orthorhombic antimony triselenide [Pnma], +2% uniaxial strain along [001]; DFT-LDA; volume 26 Å³ per atom [experiment: unstrained Sb2Se3 (Pnma): volume 27.09 Å³/atom (diffraction)]